BaMo2F8 in Immm, (010) surface, 12.5 Å film by HSEsol (remark: not the ground state) → largest local magnetic moment (spin contribution) 1.926 μB
Y3MgO in C2/m, boron substitutional on oxygen (B_O), on 1 of 7 sublattice sites by HSE06 hybrid DFT → energy of substitution 5.33 eV
Ti3Mo2Si3C8 in P3m1 by DFT-LDA → average DOS within approximately ±0.4 eV of the Fermi level 0.354 states/eV per atom
CdMgO2 in Pmmn, (010) face, thickness t = 6.7 Å by HSE06 hybrid DFT → conduction band minimum below the vacuum level 2.99 eV
Al2GaInP4 in I-42m, (100) face, thickness t = 13.9 Å by r2SCAN meta-GGA → conduction band minimum below the vacuum level 4.08 eV
Ga3FeMg2 in P63/mmc, (10-10) face, thickness t = 4.5 Å by DFT-LDA → total magnetic moment per atom 0.31 μB per atom
Pd3Te, (110)-oriented film, about 14 Å thick, with platinum in place of the outermost palladium by DFT (PBEsol) (remark: doubtful: the cells may differ in a second way, such as a distortion that only some of them made, so their differences needn't come from the stated change) → mean nearest-neighbour distance 2.622 Å, separation of the outermost nuclei along the surface normal 12.74 Å, dNN between a substituted site and the rest of the film 2.678 Å
Mg3N2 (trimagnesium dinitride) in P63/mmc by HSE06 hybrid DFT → computed widest gap in the density of states around EF 2.523 eV, computed E_LUMO − E_HOMO 2.523 eV; vs experiment: Mg3N2 (Ia-3): band gap = 2.8 eV
Al8Fe4Ca in C2/m by DFT (PBEsol) → unit cell dimension a 9.973 Å, b-axis length 8.629 Å, length of lattice vector c 5.001 Å
GaZn2LaGe in P4/nmm, neutral germanium-on-gallium antisite (Ge_Ga), 40-atom cell, chemical potentials of the pure elements by HSE06 hybrid DFT (remark: doubtful: it includes the strain energy of another functional's geometry) → E_f 0.41 eV
RbSr2TaO5 in Immm by r²SCAN+rVV10 (remark: doubtful) → directionally averaged hole effective mass (harmonic mean) 2.703 m_0
Au4Hf2ZrSn4 in Fmm2, In substituting for Sn (site 1 of 2), 1 in 12 by DFT (PBEsol) → energy of substitution 0.61 eV